Computed values

Formula; Space group; System; Functional; Remark; Result; measured
Ta4InC2P; P-6m2; -; r²SCAN; -; "cell length a 3.235 Å; unit-cell edge length c 12.88 Å"; -
TiWRu3Co3; P-4m2; Zr substituting for Ti, 1 in 4; r²SCAN; -; "cell length a 3.721 Å; unit-cell edge length c 7.423 Å; avg. dopant–NN distance (12 neighbors) 2.719 Å; ΔV/V (per-atom volumes) 1.310 %"; -
Ba2Cd; I4/mmm; -; r²SCAN; -; "cell length a 4.292 Å; unit-cell edge length c 15.46 Å; theoretical density 4.515 g/cm³; ⟨d_NN⟩ 3.631 Å; min. internuclear distance 3.631 Å"; a = 4.272, c = 15.2 Å (diffraction)
Ta2NbVO10; Amm2; substitutional Mo impurity at the Ta site (site 1 of 2), site fraction 1/4; r²SCAN; -; "cell length a 6.969 Å; unit-cell edge length b 6.989 Å; unit-cell edge length c 9.253 Å; avg. dopant–NN distance (5 neighbors) 1.862 Å; ΔV/V (per-atom volumes) -1.057 %"; -
Ti3WSi8; C222; Al substituting for Si (next to 9 Si, 4 Ti and 1 W), 1 in 16; r²SCAN; -; "cell length a 8.196 Å; unit-cell edge length b 8.539 Å; unit-cell edge length c 4.754 Å; avg. dopant–NN distance (14 neighbors) 2.813 Å; ΔV/V (per-atom volumes) 0.848 %"; -
In3Zn2Ga10P15; P1; far pair; r²SCAN; -; "cell length a 8.725 Å; unit-cell edge length b 8.785 Å; unit-cell edge length c 10.33 Å; d_min(Zn–Zn) 5.523 Å"; -
Sr2ZnS3; Pnma; -; r²SCAN; -; "cell length a 8.482 Å; unit-cell edge length b 4.073 Å; unit-cell edge length c 16.43 Å"; a = 8.458, b = 4.069, c = 16.401 Å (powder, on the paper's own axes)
ScIrCoGa; F-43m; -; GGA-PBEsol; -; "cell length a 6.058 Å; theoretical density 10.93 g/cm³; ⟨d_NN⟩ 2.623 Å; min. internuclear distance 2.623 Å"; -
SrLaCu2Sb2; P-3m1; substitutional Ca impurity at the La site, site fraction 1/4; r²SCAN; -; "cell length a 4.452 Å; unit-cell edge length c 8.861 Å; avg. dopant–NN distance (12 neighbors) 3.305 Å; ΔV/V (per-atom volumes) -0.564 %"; -
C40 CrSi2; P6_222; substitutional Y impurity at the Cr site, dopant: Y, 11.1%; r²SCAN; -; "cell length a 4.499 Å; unit-cell edge length c 6.367 Å; avg. dopant–NN distance (10 neighbors) 2.662 Å; ΔV/V (per-atom volumes) 6.972 %"; -
MgCd5Se2Te4; P3m1; -; r²SCAN; -; "cell length a 4.528 Å; unit-cell edge length c 22.18 Å"; -
KNaAl2Si2; P4mm; Ge substituting for Al, 1 in 16; r²SCAN; doubtful: the k-mesh, or the interpolation on it, may be too coarse; "cell length a 4.172 Å; unit-cell edge length c 8.052 Å; avg. dopant–NN distance (4 neighbors) 2.551 Å; ΔV/V (per-atom volumes) 0.134 %"; -
CsLi2H3O3; P2_1/m; -; HSE; -; "cell length a 6.502 Å; unit-cell edge length b 5.279 Å; unit-cell edge length c 6.445 Å"; a = 6.519, b = 5.271, c = 6.401 Å (on the paper's own axes)
Hf2CSe MAX phase; -; -; r²SCAN; -; "cell length a 3.435 Å; unit-cell edge length c 12.41 Å"; a = 3.42 Å (powder, 303 K, X-ray diffraction)
CsAgPbF6; P312; -; r²SCAN; -; "cell length a 6.154 Å; unit-cell edge length c 6.184 Å"; -
Be4FeSi; F-43m; substitutional Re impurity at the Fe site, dopant: Re, 12.5%; r²SCAN; -; "cell length a 5.846 Å; avg. dopant–NN distance (16 neighbors) 2.480 Å; ΔV/V (per-atom volumes) 1.887 %"; -
Pt7AlGe2; I4/mmm; substitutional Sb impurity at the Ge site, site fraction 1/6; r²SCAN; -; "cell length a 3.971 Å; unit-cell edge length c 20.50 Å; avg. dopant–NN distance (8 neighbors) 2.664 Å; ΔV/V (per-atom volumes) 1.986 %"; -
wurtz-stannite Cu2ZnSiS4; -; substitutional Pt impurity at the Zn site, site fraction 1/4; r²SCAN; -; "cell length a 7.372 Å; unit-cell edge length b 6.312 Å; unit-cell edge length c 6.155 Å; avg. dopant–NN distance (4 neighbors) 2.385 Å; ΔV/V (per-atom volumes) -0.088 %"; -
Sr2HfSnO6; I4/m; -; r²SCAN; -; "cell length a 5.717 Å; unit-cell edge length c 8.230 Å"; -
Sc2VO5; I-4; substitutional Al impurity at the vanadium site (4-fold site), site fraction 1/5; r²SCAN; -; "cell length a 7.723 Å; unit-cell edge length c 14.45 Å; avg. dopant–NN distance (4 neighbors) 1.796 Å; ΔV/V (per-atom volumes) -1.985 %"; -
Ag9BS6; P1; -; r²SCAN; -; "cell length a 7.466 Å; unit-cell edge length b 7.470 Å; unit-cell edge length c 7.486 Å"; -
NbRh; P2/m; substitutional Hf impurity at the Nb site (site 1 of 2), site fraction 1/12; r²SCAN; doubtful: the cells may differ in a second way, such as a distortion that only some of them made, so their differences needn't come from the stated change; "cell length a 4.799 Å; unit-cell edge length b 2.888 Å; unit-cell edge length c 7.174 Å"; -
KAs2; C2/m; -; r²SCAN; -; "cell length a 13.11 Å; unit-cell edge length b 3.648 Å; unit-cell edge length c 8.980 Å"; -
InAl3As4; Pmm2; substitutional Sn impurity at the Al site (site 2 of 2), site fraction 1/12; r²SCAN; -; "cell length a 4.136 Å; unit-cell edge length b 8.206 Å; unit-cell edge length c 5.807 Å; avg. dopant–NN distance (4 neighbors) 2.673 Å; ΔV/V (per-atom volumes) 2.075 %"; -
HfTiAsP; P6_3mc; substitutional Te impurity at the P site, site fraction 1/8; r²SCAN; -; "cell length a 3.684 Å; unit-cell edge length c 12.21 Å; avg. dopant–NN distance (6 neighbors) 2.754 Å; ΔV/V (per-atom volumes) 2.522 %"; -
La8As3Se5; R-3m; substitutional Br impurity at the Se site (site 1 of 3), site fraction 1/10; r²SCAN; -; "cell length a 8.686 Å; unit-cell edge length c 21.32 Å; avg. dopant–NN distance (6 neighbors) 3.162 Å; ΔV/V (per-atom volumes) 0.089 %"; -
Ga5As2Sb3; I-4m2; -; r²SCAN; -; "cell length a 4.210 Å; unit-cell edge length c 29.70 Å"; -
Ti6InSb2; P-62m; Bi substituting for Sb, 25% Bi; r²SCAN; -; "cell length a 7.288 Å; unit-cell edge length c 3.759 Å; avg. dopant–NN distance (9 neighbors) 2.889 Å; ΔV/V (per-atom volumes) 1.077 %"; -
CuHg2InS4; Pmn2_1; substitutional Si impurity at the In site, site fraction 1/4; r²SCAN; -; "cell length a 7.923 Å; unit-cell edge length b 7.058 Å; unit-cell edge length c 6.651 Å; avg. dopant–NN distance (4 neighbors) 2.170 Å; ΔV/V (per-atom volumes) -1.202 %"; -
Y6P5As; C2/m; -; r²SCAN; -; "cell length a 6.990 Å; unit-cell edge length b 12.11 Å; unit-cell edge length c 6.990 Å"; -
CrFe2AlC; P4/mmm; substitutional Os impurity at the Fe site, site fraction 1/12; r²SCAN; -; "cell length a 3.804 Å; unit-cell edge length c 3.935 Å; avg. dopant–NN distance (2 neighbors) 2.005 Å; ΔV/V (per-atom volumes) 1.810 %"; -
MgHg2ZnS4; P3m1; substitutional Cd impurity at the Hg site (site 2 of 2), dopant: Cd, 5.56%; HSE; -; "cell length a 4.054 Å; unit-cell edge length c 13.27 Å; avg. dopant–NN distance (4 neighbors) 2.524 Å; ΔV/V (per-atom volumes) -0.054 %"; -